DFT-r2SCAN predicts that a Ga_Ge center in CaCu2Ge2Sc [No. 164] (12.5% Ga) has a unit-cell parameter a of 4.224 angstrom, a cell parameter along the c axis of 7.066 angstrom, an avg. dopant–NN distance (3 neighbors) of 2.431 angstrom and an atomic volume change ΔΩ/Ω0 of 0.082 %.

Measurements on unstrained Bi2ClGdO4 (P4/mmm) find a = 3.876, c = 8.922 Å (diffraction). DFT-PBEsol predicts that Bi2ClGdO4 [No. 123] (under -3% of biaxial strain in the (001) plane) has a unit-cell parameter a of 3.751 angstrom and a cell parameter along the c axis of 9.084 angstrom.

DFT-r2SCAN predicts that a Mo_W center in C3Nb5W [No. 156] (1 in 4) has a unit-cell parameter a of 3.121 angstrom, a cell parameter along the c axis of 14.74 angstrom, an avg. dopant–NN distance (3 neighbors) of 2.141 angstrom and an atomic volume change ΔΩ/Ω0 of 0.035 %.

DFT-PBEsol gives In substituting for Sn in Ga2SnBi2 [I4/mmm] (1 in 5) a unit-cell parameter a of 3.809 angstrom, a cell parameter along the c axis of 17.59 angstrom, an avg. dopant–NN distance (8 neighbors) of 3.297 angstrom and an atomic volume change ΔΩ/Ω0 of -0.116 %.

r2SCAN+rVV10 predicts that a Co_Ti center in S3Ti [No. 11] (25% Co) has a unit-cell parameter a of 5.048 angstrom, a unit-cell parameter b of 3.378 angstrom, a cell parameter along the c axis of 8.846 angstrom, an avg. dopant–NN distance (8 neighbors) of 2.524 angstrom and an atomic volume change ΔΩ/Ω0 of 0.698 %.

DFT-r2SCAN gives an As_V center in body-centered cubic V (1 in 32) a unit-cell parameter a of 2.986 angstrom, an avg. dopant–NN distance (8 neighbors) of 2.640 angstrom and an atomic volume change ΔΩ/Ω0 of 0.054 %.

DFT-r2SCAN gives Pb4SSe2Te [No. 12] a unit-cell parameter a of 14.60 angstrom, a unit-cell parameter b of 4.395 angstrom, a cell parameter along the c axis of 7.595 angstrom, a ρ of 7.931 g/cm3, a mean nearest-neighbor separation of 3.072 angstrom and an angle β between the conventional lattice vectors a and c of 99.85 °.

DFT-r2SCAN predicts that AuFe2Hf5 [No. 140] has a unit-cell parameter a of 7.205 angstrom and a cell parameter along the c axis of 11.29 angstrom.

DFT-r2SCAN predicts that a Si_Cr center in CrIr3 [No. 221] (1 in 8) has a unit-cell parameter a of 3.804 angstrom, an avg. dopant–NN distance (12 neighbors) of 2.705 angstrom and an atomic volume change ΔΩ/Ω0 of -0.129 %.

DFT-r2SCAN predicts that CuPt6Sb [No. 123] has a unit-cell parameter a of 3.944 angstrom and a cell parameter along the c axis of 7.969 angstrom.

DFT-r2SCAN gives an As_Sn center in Ge3Si3Sn2 [No. 38] (1 in 8) a unit-cell parameter a of 4.127 angstrom, a unit-cell parameter b of 8.150 angstrom, a cell parameter along the c axis of 11.56 angstrom, an avg. dopant–NN distance (4 neighbors) of 2.482 angstrom and an atomic volume change ΔΩ/Ω0 of -1.066 %.

In the lab, NiSi (B31 (MnP type), Pnma) shows a density of 5.86 g/cm³. DFT-r2SCAN predicts that ε-FeSi-type NiSi has a unit-cell parameter a of 4.465 angstrom, a ρ of 6.475 g/cm3, a mean nearest-neighbor separation of 2.333 angstrom and an average distance between Si and its 7 nearest neighbours of 2.392 angstrom.